Computed values

Within SevenNet-0 (machine-learned potential), ScTaGa2As2 (space group No. 22) is found to have a formation energy from the elements of -0.42 eV atom⁻¹. Within PBEsol+D3, potassium metaantimonate (KSbO3) (space group No. 148) is found to have a formation energy from the elements of -1.65 eV atom⁻¹. A nanosheet of In2Ga4Se3S3 (space group No. 8) (layer count 1) was studied in PET-OMAD-S+D3(BJ) (machine-learned potential), where its formation energy from the elements equals -0.48 eV atom⁻¹. platinum tetrafluoride (PtF4) (space group No. 43) was studied in AM05 (remark: doubtful: it includes the strain energy of another functional's geometry), where its formation energy from the elements equals -1.24 eV atom⁻¹. Experiment gives it a formation enthalpy of -681.2 kJ/mol (at 298 K, by solution calorimetry). TiGePTe2 (space group No. 160) was studied in r2SCAN+D3(BJ)-ATM, where its formation energy from the elements equals -0.38 eV atom⁻¹. CoCuSi2 (space group No. 31) was studied in GGA-PBE (remark: doubtful: it includes the strain energy of another functional's geometry), where its formation energy from the elements equals -0.19 eV atom⁻¹. Within GGA-PBE, Zr3Te2S (space group No. 155) is found to have a formation energy from the elements of -1.05 eV atom⁻¹. Within GGA-PBEsol, Hf2ZrS6 (space group No. 12) (remark: doubtful: it includes the strain energy of another functional's geometry) is found to have a formation energy from the elements of -1.60 eV atom⁻¹.